First-principles data

intermetallic PrCd$_{3}$ in Fm-3m by DFT-PBEsol => average volume per atom 23.3 A^3/atom
Gd3InO6 in R-3 by DFT-r2SCAN => average volume per atom 15.1 A^3/atom
anhydrous lithium hydroxide (LiOH) in P4/nmm by SCAN => average volume per atom 8.7 A^3/atom; vs observed: volume = 9.08 Å³/atom (diffraction)
niobium(IV) fluoride (NbF$_{4}$) in I4/mmm by r2SCAN+rVV10 => average volume per atom 13.1 A^3/atom
GaSnSb in P63/mmc by r2SCAN+rVV10 => average volume per atom 30.9 A^3/atom
silver ruthenium oxide (Ag$_{4}$RuO$_{5}$) in P-1 by DFT-r2SCAN => average volume per atom 13.4 A^3/atom
CaHfB$_{2}$O$_{6}$ in R-3 by DFT-r2SCAN => average volume per atom 11.2 A^3/atom
TaO$_{5}$N in P-42$_{1}$m by r2SCAN+rVV10 => average volume per atom 14.2 A^3/atom
zinc titanium oxide (Zn$_{3}$TiO$_{5}$) in Pmma by DFT-r2SCAN => average volume per atom 11.0 A^3/atom
intermetallic V$_{2}$ZnSn$_{2}$ in Cmce by DFT-r2SCAN => average volume per atom 17.8 A^3/atom
beryllium silicon nitride (BeSiN$_{2}$) in R-3m by DFT-r2SCAN => average volume per atom 7.0 A^3/atom; vs observed: BeSiN2 (Pna21): volume = 8.36 Å³/atom (diffraction)
KP3I4 in P-1 by r2SCAN+rVV10 => average volume per atom 35.7 A^3/atom